CoSCl in No. 12 by HSE06 → calculated energy band gap 2.46 eV
C4Cl3CoO4Ge in R3, on the lattice of C4Cl3CoO4Sn by rVV10 → electron band mass 2.55 m₀
Rh3RuZr2Hf2 in No. 6, Amm2-ordered, unlike-pair fraction 20% by r²SCAN → volume 17.7 A^3/atom
TiLaNO2 in No. 51 by r²SCAN → volume 12.3 A^3/atom
Sn2Pb2MgTe5 in No. 160 by r²SCAN → volume 32.2 A^3/atom
Ir2Co3Si5 in No. 12, +1.6% [100] uniaxial strain, lateral dimensions fixed by PBEsol+DMFT → maximum long-time d-shell magnetic moment in the paramagnetic phase 0.227 μB, maximum equal-time d-shell moment 1.368 μB, quasiparticle mass enhancement factor m*/mb 1.237
C38H40Cl6N6O2S2 in P-1, at 1 GPa by LDA (remark: doubtful: the cell isn't fully relaxed) → calculated energy band gap 0.53 eV
KRuBi2O6 in R3, -2.4% biaxial strain in the (0001) plane by PBEsol → DOS near EF (about ±0.2 eV) 0.486 states/eV per atom, spin polarisation of the electronic states near the Fermi level -39.87 %, max. atomic spin moment ms 0.802 μB, strain energy 9.843 meV/atom, average in-plane stress (tensile positive) -4.360 GPa
W3Zr3C5 in No. 8, -2% biaxial strain parallel to (001) by PBEsol → volume 11.9 A^3/atom
Sc2CoO in No. 166 by r²SCAN → a 3.107 Å, c-axis length 19.46 Å, volumetric mass density 5.050 g/cc, mean nearest-neighbour distance 2.345 Å, shortest bond length from Sc to its first coordination sphere 2.265 Å, longest Sc bond length in the first coordination shell 2.265 Å
Sn2PbCa3O9 in No. 164 by MACE-MPA-0 (machine-learned potential) → volume 14.3 A^3/atom
Al3Ga2B3As8 in No. 187 by MACE-MPA-0+D3(BJ) (machine-learned potential) → volume 20.5 A^3/atom
alpha-V2O5 in Pmmn, +1.5% shear strain between [001] and [010] by PBEsol → directional harmonic mean hole mass ⟨1/mh*⟩⁻¹ 2.899 m₀, strain energy 0.293 meV/atom, shear component of the stress tensor 0.499 GPa
Ga2AlPAs2 in Imm2, -1% biaxial strain in the (010) plane by PBEsol → longest P bond length in the first coordination shell 2.379 Å, perpendicular strain ε⊥ along the (010) normal 0.607 %
GaPdRhFe in No. 216 by r²SCAN → ΔHf -0.43 eV atom⁻¹
LiNbIrAl in F-43m by vdW-DF-C09 (remark: doubtful: the gap is so narrow that the bands may be crossed or inverted) → calculated minimum direct band gap 0.781 eV
GaCuMg4 in No. 97, +2.4% biaxial strain parallel to (110) by r²SCAN → DOS near EF (about ±0.2 eV) 0.327 states/eV per atom, average in-plane stress (tensile positive) 2.658 GPa
Fe2BC in P-6m2 by SevenNet-l3i5 (machine-learned potential) → Hill shear modulus 184.0 GPa, isotropic Young's modulus in the Voigt–Reuss–Hill (VRH) scheme 468.5 GPa, second-order elastic constant C11 557.7 GPa, second-order elastic constant C12 271.6 GPa, second-order elastic constant C13 203.3 GPa, second-order elastic constant C33 624.0 GPa
IrCo3Al4 in P4/mmm by vdW-DF3-opt1 → volume 11.8 A^3/atom
Cr4Al3 in I4/mmm, -0.8% biaxial strain in the (001) plane by r²SCAN (remark: doubtful) → perpendicular strain ε⊥ along the (001) normal 0.612 %
LaF3 in P63/mmc by r²SCAN → calculated minimum direct band gap 6.954 eV [expt.: LaF3 (P-3c1): band gap = 11.2 eV (at an unstated temperature)]
Ge2Ga2S5 in No. 164 by vdW-DF-C09 → DOS near EF (about ±0.2 eV) 0.100 states/eV per atom
lithium hexafluorotantalate in No. 132 by r2SCAN0+SOC → calculated energy band gap 9.26 eV
PoAsBr in No. 156 by TASK → directional harmonic mean hole mass ⟨1/mh*⟩⁻¹ 0.251 m₀
OsMoKO6 in No. 149 by r²SCAN → net spin moment 0.33 μB/atom
Cu2BaSe2 in No. 62, +1.5% biaxial strain parallel to (001) by M06-HF → calculated minimum direct band gap 7.030 eV, median ħω of optical transitions 11.49 eV [expt.: unstrained Cu2BaSe2 (Pnma): band gap = 1.8 eV (powder, 295 K, diffuse reflectance)]
nickeline (NiAs) in P63/mmc, -1.5% biaxial strain in the (10-10) plane by r²SCAN → volume 13.9 A^3/atom [expt.: unstrained NiAs (P63/mmc): volume = 14.07 Å³/atom (diffraction)]
akimotoite (magnesium metasilicate), -1.5% uniaxial strain parallel to [1-100] by PBEsol → strain energy 2.436 meV/atom, σ (uniaxial, tension positive) -5.633 GPa
C14H14N4O4 in No. 2, +1.5% biaxial strain parallel to (001) by HSE06+D3(BJ) → calculated energy band gap 3.12 eV
GaCd2AgSe4 in No. 8, -1% biaxial strain parallel to (010) by SevenNet-0+D3(BJ) (machine-learned potential) → strain energy 0.846 meV/atom, average in-plane stress (tensile positive) -0.491 GPa
Y2S2Se in Immm by HSE06 → electron band mass 0.43 m₀
CuFePb in P4/nmm, on the lattice of CuFeSb by HSE06 → calculated energy band gap 0.00 eV